First-principles data

HSE06+D3 predicts that C16H22Br6F2N2Pb (space group P-1) (remark: doubtful: two programs disagree under rVV10) has a mean electron effective mass of 2.45 electron masses. MACE-MPA-0 (machine-learned potential) predicts that Co2Ni2Cu3 (space group Imm2) has a volume of 11.4 Å³ per atom. PBEsol predicts that Cd2Mn2SSe3 (space group P1) has a formation energy of -0.45 eV per atom. r2SCAN gives In3Al2As2Sb3 (space group Cm) (biaxially strained by -1% in the (001) plane) an energy relative to the unstrained cell of 1.776 meV/atom and a mean in-plane stress, positive in tension of -0.949 GPa. SG4 gives alpha-tungsten monoboride (space group I41/amd) (at p = 10 GPa) a volume of 10.0 Å³ per atom. Experiment gives WB (I41/amd) at ambient pressure a volume of 10.27 Å³/atom (diffraction). PBEsol gives ZrMo3 (space group Fm-3m) a volume of 16.4 Å³ per atom. r²SCAN+SOC predicts that SrMgAg2In2 (space group P-3m1) (+1% biaxial strain in the (0001) plane) (remark: doubtful) has an energy relative to the unstrained cell of 2.122 meV/atom. HSE06 gives cuprous chromite (space group P63/mmc) (all spins aligned parallel) a theoretical band gap of 3.07 eV. As measured, CuCrO2 (R-3m) has a band gap of 3.2 eV. RPA@PBEsol predicts that MnCoC2 (space group Pm) (remark: doubtful: it includes the strain energy of another functional's geometry) has a formation energy of 0.54 eV per atom. PBEsol predicts that Fe6GaSi (space group R-3m) has a density of states within about 0.2 eV of the Fermi level of 0.844 states/eV per atom, a spin polarisation near the Fermi level of -15.28 % and a largest spin moment on one atom of 2.398 μB. PBE0@PBE gives W4Te3Se5 (space group Cm) a theoretical smallest direct gap of 2.118 eV. PET-OMat-S (machine-learned potential) predicts that TaMoRh8 (space group Cmmm) (biaxially strained by -1% in the (001) plane) has an energy relative to the unstrained cell of 3.069 meV/atom and a mean in-plane stress, positive in tension of -3.425 GPa.